crystal; symmetry; case; theory; remark; ω_max(Γ) [1/cm]; measured
2H-tin disulfide; -; under 6 GPa; PBE+D3(BJ); without LO-TO splitting; 343; SnS2 (P-3m1) at ambient pressure: highest zone-centre phonon 339 cm⁻¹ (single crystal, room-temperature far-infrared reflectivity)
orthorhombic barium iodide; #62; -; DFT-PBE; without LO-TO splitting; 98; -
ordered Mg0.25Zn0.75O; #25; under 20 GPa; DFT-PBEsol; without LO-TO splitting; 671; -
Au3Cu4; #44; -; PET-OMAD-S (machine-learned potential); without LO-TO splitting; 216; -
LiC; #71; (001)-plane biaxial strain: -2.4%; DFT-PBEsol; without LO-TO splitting; 1905; unstrained LiC (Immm): highest zone-centre phonon 1872 cm⁻¹ (powder, Raman at room temperature)
KCdSb; #129; (001)-plane biaxial strain: -2%; DFT (LDA); without LO-TO splitting; 161; -
HfSi5N8; Pm; -; PET-OMat-S+D3(BJ) (machine-learned potential); without LO-TO splitting; 1097; -
Mg2SnTiO6; P4/mmm; -; rigid-ion Morse (force field); without LO-TO splitting; 867; -
NbCo2; #227; -; DFT-PBEsol; without LO-TO splitting; 367; -
GaAlPAs; #156; (0001)-plane biaxial strain: +1%; DFT-PBEsol; without LO-TO splitting; 422; -
rhombohedral antimony; #166; (0001)-plane biaxial strain: +2.4%; DFT-PBEsol; without LO-TO splitting; 128; unstrained Sb (R-3m): highest zone-centre phonon 155.8 cm⁻¹ (single crystal, 7 K, femtosecond pump-probe reflectivity)
anatase-type tin dioxide; -; (100)-plane biaxial strain: -4.5%; DFT-PBEsol; without LO-TO splitting; 875; unstrained SnO2 (rutile, P42/mnm): highest zone-centre phonon 777 cm⁻¹ (single crystal, B2g mode)
sulfur (S); #152; -; rSCAN; "doubtful: it relaxed to a cell whose proportions differ from the given one's by over 8%; without LO-TO splitting"; 490; S (Fddd): highest zone-centre phonon 476.8 cm⁻¹ (vibrational spectroscopy below 20 K)
ordered Si0.5Ge0.25Sn0.25; #115; (110)-plane biaxial strain: +0.5%; DFT-PBEsol; without LO-TO splitting; 375; -
titanium dioxide (TiO2); -; freestanding sheet; TPSS; without LO-TO splitting; 631; -
MgTe3; P-421m; -; PET-OMat-S (machine-learned potential); without LO-TO splitting; 224; -
CuIn4GaS8; #216; -; PET-OMAD-S (machine-learned potential); without LO-TO splitting; 365; -
Mg2BeZnTe4; #160; -; MACE-MPA-0 (machine-learned potential); without LO-TO splitting; 478; -
Mo2Ni; #164; -; DFT-PBEsol; without LO-TO splitting; 238; -
Pb2ZrTiO6; P4/mmm; -; DFT-PBEsol; without LO-TO splitting; 792; -
zinc metastannate (ZnSnO3); #155; -; rigid-ion Morse (force field); without LO-TO splitting; 771; -
BaCa2S3; #164; -; DFT-PBEsol; without LO-TO splitting; 299; -
wurtzite Si0.5Ge0.5; #186; (10-10)-plane biaxial strain: +2.4%; PW91; without LO-TO splitting; 387; Si0.5Ge0.5 (diamond-type random alloy, Fd-3m): highest zone-centre phonon 490 cm⁻¹ (film, 300 K, Raman scattering)
ordered ZnS0.5Se0.5; #166; -; DFT (LDA); without LO-TO splitting; 244; -
titanium orthosilicate (TiSiO4); #65; -; rigid-ion Morse (force field); without LO-TO splitting; 953; -
Be2Hf2AlSb; #187; -; PET-OMAD-S (machine-learned potential); without LO-TO splitting; 609; -
ZnGeN2; P3m1; -; PET-OMAD-S (machine-learned potential); without LO-TO splitting; 760; ZnGeN2 (Pna21): highest zone-centre phonon 785.9 cm⁻¹ (single crystal, polarized micro-Raman)
HgZnSeTe; #156; (11-20)-plane biaxial strain: +1.5%; Stillinger-Weber (force field); without LO-TO splitting; 287; -
ordered Sc0.75Al0.25N; #65; +2% axial strain in the [001] direction; DFT (LDA); without LO-TO splitting; 700; -
rhombohedral AsI3; R-3; on the lattice of SbI3; PBE+D3(BJ); without LO-TO splitting; 191; unstrained AsI3 (R-3): highest zone-centre phonon 216 cm⁻¹ (solid-state vibrational spectra)
TiW; #65; +2.4% axial strain in the [001] direction; DFT-PBE; without LO-TO splitting; 224; -
Cr2Pt2SnSb; #160; -; PET-OMat-S (machine-learned potential); "not the ground state; without LO-TO splitting"; 178; -